Simulation summary

compound & symmetry & system & functional & remark & theoretical VBM–CBM gap [eV] & experimental value \\
\hline
tetragonal YMn₂Ga₂C & P4/mmm & - & HISS & - & 0.00 & - \\
orthorhombic ScZr₃ & Pmm2 & constrained to the YZr₃ lattice & HSE06 hybrid DFT & - & 0.00 & - \\
monoclinic AuSn₂Bi & C2/m & - & HISS & - & 0.00 & - \\
tetragonal Zr₄LiZn₃ & P4/mmm & - & HSEsol & - & 0.00 & - \\
Rb2LiSbCl6 & Fm-3m & - & evGW0@r2SCAN & - & 5.03 & - \\
chalcopyrite cadmium tin phosphide & I4̄2d & applied [110]–[001] shear of +1.5% & HSE06 hybrid DFT & - & 1.14 & unstrained CdSnP2 (I-42d): band gap 1.17 eV \\
tetragonal FeCo₂Ge & P4/mmm & - & AM05 & - & 0.00 & - \\
monoclinic Ag₂HgGeS₂Te₂ & C2 & - & r2SCANh & - & 0.73 & - \\
BaCa2Mg6Sb6 & P-31m & - & revM06 & - & 2.70 & - \\
orthorhombic CaLaPt & Cmcm & - & vdW-DF-cx & - & 0.00 & - \\
rhombohedral Na₂SiSeO₆ & R3 & +1.5% equibiaxial strain in (112̄0) & GW (G0W0@r2SCAN) & - & 5.83 & - \\
orthorhombic GeSSe & Cmmm & - & M05 & - & 3.14 & - \\
cubic dicalcium stannide & - & -1% uniaxial deformation along [001] & TM & - & 0.56 & unstrained Ca2Sn (Pnma): band gap 0.9 eV (298 K, from conductivity slope or optical absorption edge, not stated which) \\
trigonal PbRuTeO₆ & P312 & pressurized to 2.5 GPa & vdW-DF2 & - & 0.00 & - \\
cubic cesium lithium sulfate (CsLiSO₄) & F4̄3m & - & SCAN0 & - & 8.08 & - \\
In2O3 & C2/m & - & HSE06 hybrid DFT & - & 2.52 & In2O3 (Ia-3): band gap 2.72 eV (single crystal, indirect, optical absorption) \\
trigonal CsKAg₂Te₂ & P3̄m1 & - & HSE06 hybrid DFT & - & 1.50 & - \\
tetragonal YMgPt₂Sb₂ & P4̄m2 & - & HSE06 hybrid DFT & - & 0.00 & - \\
orthorhombic ordered Cd₀.₂₅Zn₀.₇₅O & Amm2 & - & HISS & - & 2.76 & Cd0.25Zn0.75O (alloy, P63mc): band gap 2.46 eV (film, near-band-edge luminescence) \\
WNi3 & I4/mmm & at 5 GPa & PBEsol+DMFT & - & 0.00 & - \\
orthorhombic NiSnSb & Pmn2₁ & - & MS-PBEl & - & 0.00 & - \\
zinc-blende CdTe & F-43m & +1.5% shear strain between [001] and [110] & optB88-vdW & - & 0.44 & unstrained CdTe (F-43m): band gap 1.45 eV (bulk) \\
orthorhombic Sr₂BeAs₂ & Cmc2₁ & - & HSE06 hybrid DFT & doubtful & 0.28 & - \\
rhombohedral cadmium sulfide (CdS) & R3m & - & evGW@r2SCAN & - & 2.47 & CdS (wurtzite, zincblende): band gap 2.42 eV (300 K, direct) \\
tetragonal Sr₂Au₂GeSi & P4mm & constrained to the Sr₂Rh₂GeSi lattice & HSE06 hybrid DFT & - & 0.00 & - \\
monoclinic ordered GaSe₀.₅S₀.₅ & P2/m & - & HSE06 hybrid DFT & - & 2.18 & - \\
trigonal HfSn₃S₃Se₅ & P3m1 & - & HSEsol & - & 1.05 & - \\
monoclinic Ag₃SnF₇ & Cm & pressurized to 4 GPa & HSE06 hybrid DFT & - & 2.48 & - \\
cubic ordered Sc₀.₇₅Al₀.₂₅N & Pm3̄m & pressurized to 15 GPa & r2SCAN meta-GGA & - & 0.69 & - \\
trigonal Hg₆SSe₅ & P3m1 & constrained to the Cd₆SSe₅ lattice & HSE06 hybrid DFT & - & 0.00 & - \\
monoclinic SrSnP & P2₁/m & - & vdW-DF2 & - & 0.00 & SrSnP (P4/nmm): band gap 0 eV (a metal, no gap) \\
SnHfO4 & Pmn21 & - & HSE06 hybrid DFT & - & 4.11 & - \\